ZrS2 (zirconium disulphide) in P63/mmc, No. 194 by LDA+SOC (remark: doubtful) -> electronic density of states near the Fermi level (within about 0.2 eV) 0.220 states/eV per atom
Ge (germanium) in I4/mmm, No. 139 by PET-OMat-S (machine-learned potential) -> cell volume per atom 19.5 A^3/atom; vs experiment: Ge (Fd-3m): volume 22.63 Å³/atom (298 K, diffraction)
ZnTe (zinc telluride) in R3m, No. 160 by r²SCAN -> E − EWZ -4.45 meV/atom
FeCoMnNi in Pmmm, No. 47, lattice parameters set to FeCoPtNi values by GGA-PBEsol -> electronic density of states near the Fermi level (within about 0.2 eV) 1.604 states/eV per atom, average Fermi velocity 2.173 10⁵ m/s
GaAlNP in P3m1, No. 156 by PET-OMat-S (machine-learned potential) -> elastic stiffness c44 41.73 GPa
HfMo2N3 in P63/mmc, No. 194, (11-20) in-plane biaxial strain of +2% by GGA-PBE -> electronic density of states near the Fermi level (within about 0.4 eV) 0.356 states/eV per atom
rutile niobium(IV) oxide in P42/mnm, No. 136 by LDA -> electronic density of states near the Fermi level (within about 0.2 eV) 0.502 states/eV per atom
AgAlSeS in I212121, No. 24 by GGA-PBEsol (remark: without LO-TO splitting) -> maximum zone-center phonon frequency (no LO-TO splitting) 420 cm^-1